{"compound": "Al₂NP", "space_group": "Pmn2₁, #31", "system": "-1.5% biaxial strain parallel to (001)", "method": "rMS-RPBEl", "energy relative to the unstrained cell [meV/atom]": 6.468, "mean in-plane stress, positive in tension [GPa]": -4.617}
{"compound": "Li2AcBSe2S2", "space_group": "Fmm2", "method": "DFT (r2SCAN)", "mean distance from Se to its nearest neighbour [Å]": 2.101}
{"compound": "NiAg₄", "space_group": "I4/m, #87", "method": "PET-OMat-S (machine-learned potential)", "formation energy [eV/atom]": 0.13}
{"compound": "zincblende magnesium selenide", "system": "+1.5% biaxial strain parallel to (001)", "method": "DFT-PBEsol", "volume [Å³/atom]": 26.4}
{"compound": "InAl₃N₃As", "space_group": "Pm, #6", "system": "external pressure of 8 GPa", "method": "hybrid DFT (HSE06)", "volume [Å³/atom]": 13.3}
{"compound": "NbTi3C2Si2", "space_group": "Pmm2", "method": "SOGGA", "formation energy [eV/atom]": -0.33}
{"compound": "Sc2ZrPdPt2", "space_group": "C2/c", "method": "PET-OMat-S (machine-learned potential)", "formation energy [eV/atom]": -1.04}
{"compound": "Ta2Nb2GeSi", "space_group": "P4mm", "method": "mBEEF", "volume [Å³/atom]": 16.3}
{"compound": "ordered ZrTe₀.₅S₀.₅", "space_group": "Pmc2₁, #26", "method": "DFT (r2SCAN)", "density [g/cm³]": 6.287, "mean distance to the nearest neighbour [Å]": 2.659, "lattice constant a [Å]": 3.614, "lattice constant b [Å]": 7.282, "lattice constant c [Å]": 6.866, "mean distance from Te to its 6 nearest neighbours [Å]": 2.947}
{"compound": "BeZn4SeTe4", "space_group": "Imm2", "system": "+0.5% biaxial strain in the (100) plane", "method": "DFT-PBEsol", "energy relative to the unstrained cell [meV/atom]": 0.427, "mean in-plane stress, positive in tension [GPa]": 0.534}
{"compound": "ordered PbS₀.₈Te₀.₂", "space_group": "P3m1, #156", "method": "DFT (r2SCAN)", "mean electron effective mass [m_e]": 0.77}
{"compound": "Co₂SiGe₂", "space_group": "P-3m1, #164", "method": "DFT-PBEsol", "remark": "without LO-TO splitting", "highest zone-center phonon frequency [cm-1]": 334}
{"compound": "MgZn₅S₃Se₃", "space_group": "P3m1, #156", "system": "-1.2% biaxial strain parallel to (0001)", "method": "DD-RSH-CAM", "computed band gap [eV]": 3.42}
{"compound": "Al₅N₂P₂Sb", "space_group": "R3m, #160", "system": "uniaxial strain ε = +1.5% along [11-20]", "method": "HSE12s", "volume [Å³/atom]": 17.2}
{"compound": "CuAgCl2", "space_group": "P-4m2", "method": "DFT-PBEsol", "mean electron effective mass [m_e]": 0.16}
{"compound": "Ca₂CdP₂", "space_group": "P3m1, #156", "method": "DFT (r2SCAN)", "mean electron effective mass [m_e]": 0.14}
{"compound": "ordered Cs₀.₅Rb₀.₂₅K₀.₂₅H", "space_group": "Cmmm, #65", "method": "OFR2", "remark": "doubtful", "mean electron effective mass [m_e]": 0.51}
{"compound": "ZnIn2SiO6", "space_group": "R3", "method": "MACE-MPA-0 (machine-learned potential)", "bulk modulus [GPa]": 99}
{"compound": "Cs₂SeF₂Cl₄", "space_group": "I4/mmm, #139", "system": "uniaxial strain ε = +2.25% along [110]", "method": "DFT-PBEsol", "computed band gap [eV]": 2.64}
{"compound": "SrCaAuSb", "space_group": "F-43m, #216", "method": "DFT (LDA)", "hole mass (harmonic mean over directions) [m_e]": 0.086, "shear modulus (Hill average) [GPa]": 25.97, "Young's modulus (Hill average) [GPa]": 66.84, "elastic constant C11 [GPa]": 99.57, "elastic constant C12 [GPa]": 28.69}
{"compound": "BaCaAsBr", "space_group": "R-3m, #166", "system": "cell parameters taken from BaCaSbBr", "method": "DSH", "computed smallest direct gap [eV]": 3.116}
{"compound": "Mg₂B", "space_group": "P-3m1, #164", "method": "DFT (LDA)", "density of states within about 0.2 eV of the Fermi level [states/eV per atom]": 0.263}
{"compound": "MgGeN2", "space_group": "P3m1", "system": "-3% uniaxial strain along [0001], other dimensions held", "method": "DFT (r2SCAN)", "computed band gap [eV]": 0.69, "experiment": "MgGeN2 (Pna21): band gap 4.28 eV (film, optical transmittance)"}
{"compound": "ordered In₁.₅Ga₀.₅S₁.₅Se₁.₅", "space_group": "R3, #146", "system": "-3% biaxial strain parallel to (0001)", "method": "SOGGA", "lowest optical phonon at the zone centre (negative if imaginary) [cm⁻¹]": 43.06}
{"compound": "CaSn₃O₄", "space_group": "P-62c, #190", "method": "DFT-PBEsol", "lowest optical phonon at the zone centre (negative if imaginary) [cm⁻¹]": -185.4, "mean electronic relative permittivity": 7.285, "long-wavelength refractive index (mean over directions)": 2.699}
{"compound": "Mg₄RhZn", "space_group": "P4/mmm, #123", "method": "DFT-PBEsol", "Poisson's ratio (Hill average)": 0.229, "longitudinal speed of sound in a polycrystal [km/s]": 5.203, "transverse speed of sound in a polycrystal [km/s]": 3.085, "elastic Debye temperature [K]": 390.4}
{"compound": "BaCuPF", "space_group": "P4/nmm, #129", "method": "DFT-PBEsol", "density of states within about 0.2 eV of the Fermi level [states/eV per atom]": 0.332, "shear modulus (Hill average) [GPa]": 36.16, "Young's modulus (Hill average) [GPa]": 92.64, "elastic constant C11 [GPa]": 134.7, "elastic constant C12 [GPa]": 28.98, "elastic constant C13 [GPa]": 52.76}
{"compound": "ordered Ga₀.₂Al₀.₈As₀.₆Sb₀.₄", "space_group": "R3m, #160", "method": "PET-OMat-S (machine-learned potential)", "elastic constant C44 [GPa]": 29.80, "Poisson's ratio (Hill average)": 0.255, "Vickers hardness (empirical estimate) [GPa]": 5.072, "longitudinal speed of sound in a polycrystal [km/s]": 4.982, "transverse speed of sound in a polycrystal [km/s]": 2.858, "elastic Debye temperature [K]": 318.7}
{"compound": "ordered RbIBr₀.₅Cl₀.₅", "space_group": "Cm, #8", "system": "sheared by +2.25% between the [001] and [010] axes", "method": "DFT (r2SCAN)", "mean distance to the nearest neighbour [Å]": 3.079, "shortest distance from Rb to its first shell of neighbours [Å]": 3.323, "longest distance from Rb to its first shell of neighbours [Å]": 3.886}
{"compound": "MnTe2", "space_group": "P-3m1", "system": "on the lattice of VTe2", "method": "HISS", "net magnetic moment [μB/atom]": 1.03}
{"compound": "CsInBr₂", "space_group": "R-3m, #166", "system": "+2.25% biaxial strain parallel to (0001)", "method": "hybrid DFT (HSE06)", "computed band gap [eV]": 3.39}
{"compound": "BaAgZn₆", "space_group": "P4/mmm, #123", "method": "hybrid DFT (HSE06)", "remark": "without LO-TO splitting", "highest zone-center phonon frequency [cm-1]": 167}